Simulation summary

Compound; Symmetry; Case; experiment; Functional; Remark; Top optical phonon [cm⁻¹]
ordered CdS0.2Se0.2Te0.6; R3m; +0.8% [0001] uniaxial strain; -; PET-OMAD-S (machine-learned potential); without LO-TO splitting; 266
cassiterite (tin(IV) oxide); -; +2.4% shear, axes [001] and [110]; unstrained SnO2 (rutile, P42/mnm): highest zone-centre phonon = 779.5 cm⁻¹ (powder, 80 K, Raman spectroscopy); rigid-ion Morse (force field); without LO-TO splitting; 858